Compound; Symmetry; Case; Method; Result; expt.
rhombohedral Ga4PAs2Sb; No. 160; -; HSE06; mean atomic volume 23.7 Å³ per atom; -
rhombohedral Al4C3; R-3m; +1.12% shear strain between [1-100] and [0001]; HSE06; calculated E_gap 2.17 eV; unstrained Al4C3 (R-3m): band gap 3.0 eV (approximate value)
orthorhombic SiO2; No. 62; -; PBEsol; mean atomic volume 8.5 Å³ per atom; SiO2 (P3221): volume 12.55 Å³/atom (diffraction)
orthorhombic Ta2SiC; No. 71; -; r2SCAN+SOC; "near-Fermi-level density of states (DOS, window half-width ≈ 0.2 eV) 0.246 states/eV per atom; mean magnitude of the group velocity on the Fermi surface 5.486 10⁵ m/s"; -
β-MoSi2; P6222; -; r2SCAN+SOC; E_f -0.44 eV/atom; MoSi2 (I4/mmm): formation enthalpy -132 kJ/mol (298 K, Knudsen effusion)
hexagonal VNbCSn; No. 187; -; HSE06; mean atomic volume 14.4 Å³ per atom; -
trigonal Hf2TiAu9; No. 164; -; MACE-MPA-0 (machine-learned potential); mean atomic volume 18.4 Å³ per atom; -
monoclinic ScIn2Te2S2; No. 8; -; PBEsol; near-Fermi-level density of states (DOS, window half-width ≈ 0.2 eV) 0.389 states/eV per atom; -
trigonal TiPtSe4; No. 164; -; r2SCAN+D3(BJ)-ATM; near-Fermi-level density of states (DOS, window half-width ≈ 0.2 eV) 0.211 states/eV per atom; -
rhombohedral Ga5Al2As4Sb3; No. 160; -; SevenNet-0 (machine-learned potential); "VRH shear modulus G 19.58 GPa; Hill-averaged Young's modulus 51.77 GPa; elastic modulus C11 77.20 GPa; elastic modulus C12 35.58 GPa; elastic modulus C13 31.92 GPa; elastic modulus C33 83.43 GPa"; -
Sc2Te; I4/mmm; -; HSE06; mean atomic volume 22.5 Å³ per atom; -
CuGa2AsTe2; I-4m2; -; PBEsol; mean atomic volume 25.4 Å³ per atom; -